How well do first-principles methods describe MgHg2 (I4/mmm)?

Lattice constant c
- calculated, PBEsol: 8.76 Å
- calculated, PBE: 8.952 Å
- expt.: 8.799 Å (MoSi2 type)
- expt.: 8.78 Å (C11, CaC2 type)
- expt.: 8.781 Å (C11b)

Superconducting temperature
- calculated, isotropic Eliashberg theory in PBEsol: 0.3 K
- calculated, anisotropic Eliashberg theory in r²SCAN: 1 K
- calculated, isotropic Eliashberg theory in r²SCAN: 0.9 K
- calculated, anisotropic Eliashberg theory in PBEsol: 0.4 K
- expt.: 4 K (tI6 (MoSi2))

Lattice constant a
- calculated, PBE: 3.909 Å
- calculated, PBEsol: 3.807 Å
- expt.: 3.83 Å (C11b)
- expt.: 3.838 Å (MoSi2 type)
- expt.: 3.84 Å (MoSi2 type)

Volume
- calculated, r2SCAN: 21.73 Å³/atom
- calculated, MACE-MPA-0 (machine-learned potential): 22.55 Å³/atom
- calculated, PBEsol: 21.11 Å³/atom
- calculated, PBE: 22.77 Å³/atom
- calculated, PET-OMat-S (machine-learned potential): 22.88 Å³/atom
- expt.: 21.60 Å³/atom (diffraction)

Band gap
- calculated, LDA: 0.00 eV
- calculated, r2SCAN: 0.00 eV
- calculated, MS2: 0.00 eV
- calculated, PBEsol: 0.00 eV
- calculated, PBE: 0.00 eV
- calculated, PBE+D3(BJ): 0.00 eV
- expt.: 0 eV (tI6 (MoSi2), a metal, no gap)

Formation energy
- calculated, PBE: -0.141 eV/atom
- calculated, PBEsol: -0.216 eV/atom
- calculated, MACE-MPA-0 (machine-learned potential): -0.122 eV/atom
- calculated, r2SCAN: -0.131 eV/atom
- expt.: -60.5 kJ/mol, or -0.209 eV/atom (formation enthalpy, 298 K, Knudsen effusion mass spectrometry)